DFT results

Within PBEsol, a two-dimensional (2D) nanosheet of MoZrSe4 (uniaxial ΔL/L0 = +0.5% along the in-plane direction orthogonal to a shortest lattice vector) (remark: doubtful: the cell may not be fully relaxed) is found to have a density of states within about 0.2 eV of the Fermi level of 0.568 states/eV per atom, an energy relative to the unstrained cell of 0.200 meV/atom and a uniaxial stress, positive in tension of 0.367 N/m.
Within PBE, ZnAg6Si [Pmm2, orthorhombic] (+1.5% (001) biaxial strain) is found to have a calculated band gap of 0.0 eV.
CuPt-ordered InGaSb2 [R3m] was studied in PBE, where its lattice constant a equals 4.534 Å, its lattice constant c equals 22.24 Å, its density equals 5.385 g/cm³, its mean distance to the nearest neighbour equals 2.735 Å, its shortest distance from Ga to its first shell of neighbours equals 2.688 Å and its longest distance from Ga to its first shell of neighbours equals 2.748 Å.
γ-MnSe was studied in RPBE (remark: not the ground state), where its volume equals 27 Å³/atom. Experimentally, it has a volume of 24.70 Å³/atom (diffraction).
Within r2SCAN, RuSi [Fm-3m, cubic] is found to have a volume of 14 Å³/atom.
Within PBEsol, cubic SrSnO3 [Pm-3m] is found to have a formation energy of -2.3 eV/atom.
Within vdW-DF2, Sn2Nb [Fddd, orthorhombic] (-2.4% [001] uniaxial strain) is found to have a calculated band gap of 0.0 eV. Measurements on unstrained Sn2Nb (Fddd) find a band gap of 0 eV (a metal, no gap).
Within MACE-MPA-0 (machine-learned potential), AlScCu2O4 [P2/m, monoclinic] is found to have a lowest optical phonon at the zone centre (negative if imaginary) of 91.28 cm⁻¹.
Within PBE, BiNi2Y5 [I4/mcm, tetragonal] (remark: doubtful: it includes the strain energy of another functional's geometry) is found to have a formation energy of -0.5 eV/atom.
HfTaSe4 [C2/m] (on the lattice of HfVSe4) was studied in PBE+D3(BJ), where its density of states within about 0.2 eV of the Fermi level equals 0.345 states/eV per atom.
RuTiSr2O6 [P4/mmm, tetragonal] (+3% [100] uniaxial strain) was studied in PBE, where its volume equals 12 Å³/atom.
TiZrPb2O6 [R3m, rhombohedral] was studied in SCAN (remark: doubtful: it includes the strain energy of another functional's geometry), where its formation energy equals -2.7 eV/atom.